Task: estimate the r2SCAN result for Hg3ZnTe4 (Amm2).
Answer: volume 33.7 Å³ per atom

When unstrained TiPt (Pm-3m) is measured, the volume is 16.26 Å³/atom (diffraction).
Q: What does r2SCAN give for B19 TiPt (Pmma) (-2% biaxial strain in the (001) plane)?
A: The volume is 15.0 Å³ per atom.

Task: estimate the HSE06 result for Ga$_2$BN$_2$As (Imm2).
Answer: volume 12.1 Å³ per atom

Task: estimate the MACE-MPA-0 (machine-learned potential) result for Sc2HfInC (P4/mmm) (+0.5% uniaxial strain along [110]).
Answer: volume 18.6 Å³ per atom

Q: What does r2SCAN give for Hf2Co4AgAu (I4/mmm)?
A: The volume is 14.1 Å³ per atom.

Q: What does PBEsol give for TiPdAl (P6$_3$/mmc) (+1% biaxial strain in the (0001) plane)?
A: The volume is 15.1 Å³ per atom.

As measured, AgAlTe2 (I-42d) has a volume of 29.31 Å³/atom (diffraction).
Task: estimate the PET-MAD-S 1.6 (machine-learned potential) result for chalcopyrite AgAlTe$_2$.
Answer: volume 30.7 Å³ per atom

Q: What does PET-MAD-S 1.6+D3(BJ) (machine-learned potential) give for NaLi$_2$BiBr$_6$ (R$\bar{3}$) (+0.75% biaxial strain in the (0001) plane)?
A: The volume is 28.3 Å³ per atom.

Task: estimate the BEEF-vdW result for Sn$_2$PbSi (P3m1) (at 4.5 GPa).
Answer: volume 31.3 Å³ per atom

Task: estimate the PET-OMat-S (machine-learned potential) result for TaRu$_5$Al$_4$ (P4/mmm).
Answer: volume 14.1 Å³ per atom

Task: estimate the r²SCAN+D3(BJ) result for La$_5$Nb$_2$O$_{12}$ (C2/m).
Answer: volume 15.5 Å³ per atom

Q: What does r2SCAN give for GaBiS$_2$ (P2/c)?
A: The volume is 22.7 Å³ per atom.

Experimentally, Au (P63/mmc) has a volume of 17.77 Å³/atom (diffraction).
Task: estimate the AM05 result for hcp Au (started as hcp).
Answer: volume 17.0 Å³ per atom

Q: What does PBEsol give for SrSnS3 (Pnma)?
A: The volume is 23.3 Å³ per atom.

When unstrained SnO2 (P42/mnm) is measured, the volume is 11.97 Å³/atom (diffraction).
Task: estimate the r2SCAN result for columbite-type SnO$_2$ (+1.6% biaxial strain in the (001) plane).
Answer: volume 12.1 Å³ per atom

Task: estimate the r²SCAN+rVV10 result for NaRhF6 (#148).
Answer: volume 13.3 Å³ per atom

Task: estimate the HSE06 result for Cd2Fe3Si (R-3m) (+2.4% biaxial strain in the (0001) plane).
Answer: volume 16.0 Å³ per atom

When HgI (I4/mmm) is measured, the volume is 35.39 Å³/atom (diffraction).
Task: estimate the HSE06+D3(BJ) result for HgI (Cmme).
Answer: volume 36.1 Å³ per atom

Q: What does PET-OMAD-S (machine-learned potential) give for HfZnIn$_2$ (P4/mmm)?
A: The volume is 19.3 Å³ per atom.

Task: estimate the PBEsol result for CaCo$_2$B$_2$O (I4/mmm).
Answer: volume 10.1 Å³ per atom

Task: estimate the r2SCAN result for GaAl$_3$N$_4$ (C2/m) (-2% biaxial strain in the (001) plane).
Answer: volume 8.3 Å³ per atom

Task: estimate the PET-OMat-S (machine-learned potential) result for LiCdSeI (R3m).
Answer: volume 31.3 Å³ per atom

Task: estimate the r2SCAN result for NaLiSe (P4$_2$/mmc).
Answer: volume 22.3 Å³ per atom

Experimentally, unstrained AlN (P63mc) has a volume of 10.43 Å³/atom (diffraction).
Q: What does PBEsol give for AlN (F$\bar{4}$3m) (+1.5% uniaxial strain along [111])?
A: The volume is 10.6 Å³ per atom.

Q: What does HSE06 give for BaIn2H2 (P-3m1)?
A: The volume is 21.3 Å³ per atom.

In experiments on GeO2 (P42/mnm), the volume is 9.23 Å³/atom (diffraction).
Task: estimate the PET-OMat-S+D3(BJ) (machine-learned potential) result for GeO$_2$ (P2$_1$/c).
Answer: volume 14.8 Å³ per atom

Task: estimate the HSE06 result for Ga2S2Te (Cc).
Answer: volume 26.4 Å³ per atom

Task: estimate the r2SCAN result for SrCaPd$_2$O$_6$ (Amm2).
Answer: volume 11.7 Å³ per atom

Q: What does rigid-ion Morse (force field) give for TiSiO$_4$ (Cmmm) (at 20 GPa)?
A: The volume is 8.8 Å³ per atom.

Q: What does MS-B86bl give for HfNb (Cmmm)?
A: The volume is 19.5 Å³ per atom.

Task: estimate the MS0 result for BaGa$_3$Si (I4mm).
Answer: volume 21.8 Å³ per atom

Q: What does vdW-DF-cx give for Ca$_2$PdZn$_2$ (Immm)?
A: The volume is 21.1 Å³ per atom.